Simulation summary

Ge2LiLuO6 (P-31c, no. 163), compare: mixture | DFT (PBEsol) | volume in PBEsol: 10.14 Å³ per atom | formation energy in PBEsol: -2.302 eV per atom
InPtY (P-62m, no. 189), compare: mixture | DFT (PBEsol) | volume in PBEsol: 21.11 Å³ per atom | formation energy in PBEsol: -1.026 eV per atom
hexagonal CsF3Ni (P63/mmc, no. 194), compare: structure | DFT (PBEsol) | volume in PBEsol: 17.18 Å³ per atom | formation energy in PBEsol: -2.140 eV per atom | largest moment on an atom in PBEsol: 1.61 μB [expt.: volume 17.60 Å³/atom (diffraction)]
Bi3ThO4F5 (P21/m), compare: mixture | DFT (PBEsol) | volume in PBEsol: 15.14 Å³ per atom | formation energy in PBEsol: -2.502 eV per atom
Ge2O7PdSr2 (C2/c, no. 15), compare: mixture | DFT (PBEsol) | volume in PBEsol: 14.20 Å³ per atom | formation energy in PBEsol: -2.028 eV per atom
N6Ra (C2/c, no. 15), compare: mixture | DFT (PBEsol) | volume in PBEsol: 18.61 Å³ per atom | formation energy in PBEsol: -0.200 eV per atom
Ba2Fe(CN)6 (P-3), compare: mixture | DFT (PBEsol) | volume in PBEsol: 14.78 Å³ per atom | formation energy in PBEsol: -0.344 eV per atom
FeO4P (C222, no. 21), compare: structure | DFT (PBEsol) | volume in PBEsol: 25.13 Å³ per atom | formation energy in PBEsol: -1.834 eV per atom | largest moment on an atom in PBEsol: 3.56 μB [expt.: FeO4P (P3121): volume 13.66 Å³/atom (293 K, diffraction); FeO4P (phase not stated): formation enthalpy -299.6 kcal/mol, or -2.165 eV/atom (298 K)]
O6P2Sr (C2, no. 5), compare: structure | DFT (PBEsol) | volume in PBEsol: 14.10 Å³ per atom | formation energy in PBEsol: -2.560 eV per atom [expt.: O6P2Sr (phase not stated): formation enthalpy -587.5 kcal/mol (derived from vapour pressure data, Knudsen effusion); O6P2Sr (P21/c): volume 13.76 Å³/atom (diffraction)]
As3CsF10 (Cm, no. 8), compare: mixture | DFT (PBEsol) | volume in PBEsol: 20.45 Å³ per atom | formation energy in PBEsol: -2.247 eV per atom
RbCu2Br3 (Cmcm), compare: mixture | DFT (PBEsol) | volume in PBEsol: 27.33 Å³ per atom | formation energy in PBEsol: -0.754 eV per atom
B2O3 (Fdd2, no. 43), compare: structure | DFT (PBEsol) | volume in PBEsol: 13.07 Å³ per atom | formation energy in PBEsol: -2.396 eV per atom [expt.: B2O3 (P3121): volume 9.05 Å³/atom (diffraction); B2O3 (phase not stated): formation enthalpy -1273 kJ/mol (298 K)]
B6MoU2 (Pbam, no. 55), compare: elements | DFT (PBEsol) | volume in PBEsol: 10.52 Å³ per atom | formation energy in PBEsol: -0.570 eV per atom | largest moment on an atom in PBEsol: 0.00 μB
AsF6Na3 (C2/m, no. 12), compare: mixture | DFT (PBEsol) | volume in PBEsol: 14.73 Å³ per atom | formation energy in PBEsol: -2.465 eV per atom
Au4K3 (R-3m, no. 166), compare: mixture | DFT (PBEsol) | volume in PBEsol: 28.83 Å³ per atom | formation energy in PBEsol: -0.233 eV per atom
B2 CuSc, compare: mixture | DFT (PBEsol) | volume in PBEsol: 16.52 Å³ per atom | formation energy in PBEsol: -0.271 eV per atom [expt.: volume 17.26 Å³/atom (diffraction)]
Cs3F5Mn (P4/mmm, no. 123), compare: mixture | DFT (PBEsol) | volume in PBEsol: 20.88 Å³ per atom | formation energy in PBEsol: -2.582 eV per atom | largest moment on an atom in PBEsol: 4.08 μB
Ge6Rh7Sc4 (Im-3m, no. 229), compare: mixture | DFT (PBEsol) | volume in PBEsol: 15.47 Å³ per atom | formation energy in PBEsol: -0.977 eV per atom
FeIY (P63/mmc, no. 194), compare: elements | DFT (PBEsol) | volume in PBEsol: 25.75 Å³ per atom | formation energy in PBEsol: -0.720 eV per atom | largest moment on an atom in PBEsol: 1.27 μB
C3Ta3W (R3m, no. 160), compare: mixture | DFT (PBEsol) | volume in PBEsol: 11.83 Å³ per atom | formation energy in PBEsol: -0.558 eV per atom
Ba2CrO6Pa (P4/mbm, no. 127), compare: structure | DFT (PBEsol) | volume in PBEsol: 14.28 Å³ per atom | formation energy in PBEsol: -2.993 eV per atom | largest moment on an atom in PBEsol: 2.29 μB
KNi4Sb2 (R-3m, no. 166), compare: mixture | DFT (PBEsol) | volume in PBEsol: 18.68 Å³ per atom | formation energy in PBEsol: -0.237 eV per atom
F6NaSb (R-3, no. 148), compare: elements | DFT (PBEsol) | volume in PBEsol: 17.22 Å³ per atom | formation energy in PBEsol: -2.514 eV per atom [expt.: F6NaSb (Fm-3m): volume 17.13 Å³/atom (diffraction), formation enthalpy -2060 kJ/mol (298 K)]
C2Cr2V (Cmcm, no. 63), compare: mixture | DFT (PBEsol) | volume in PBEsol: 8.95 Å³ per atom | formation energy in PBEsol: -0.278 eV per atom | largest moment on an atom in PBEsol: 0.00 μB [expt.: volume 9.27 Å³/atom (diffraction)]
RbLiMgI4 (I-4), compare: mixture | DFT (PBEsol) | volume in PBEsol: 40.99 Å³ per atom | formation energy in PBEsol: -1.199 eV per atom
CsTaTe3 (P63/mmc, no. 194), compare: unasked | DFT (PBEsol) | volume in PBEsol: 34.30 Å³ per atom | formation energy in PBEsol: -0.582 eV per atom
Hf2N6Zr3 (C2/m, no. 12), compare: mixture | DFT (PBEsol) | volume in PBEsol: 12.43 Å³ per atom | formation energy in PBEsol: -1.776 eV per atom
Ge3KNbO9 (P-6c2, no. 188), compare: mixture | DFT (PBEsol) | volume in PBEsol: 15.49 Å³ per atom | formation energy in PBEsol: -2.019 eV per atom
NiPdTe2 (P-3m1), compare: elements | DFT (PBEsol) | volume in PBEsol: 19.38 Å³ per atom | formation energy in PBEsol: -0.292 eV per atom
N5Ta4Ti (P63/mmc, no. 194), compare: mixture | DFT (PBEsol) | volume in PBEsol: 10.33 Å³ per atom | formation energy in PBEsol: -1.434 eV per atom | largest moment on an atom in PBEsol: 0.00 μB
ZrOsP (P-62m), compare: mixture | DFT (PBEsol) | volume in PBEsol: 15.07 Å³ per atom | formation energy in PBEsol: -1.013 eV per atom
F4MnNa (C2/m, no. 12), compare: structure | DFT (PBEsol) | volume in PBEsol: 13.19 Å³ per atom | formation energy in PBEsol: -2.545 eV per atom | largest moment on an atom in PBEsol: 3.10 μB [expt.: F4MnNa (P21/c): volume 12.78 Å³/atom (diffraction)]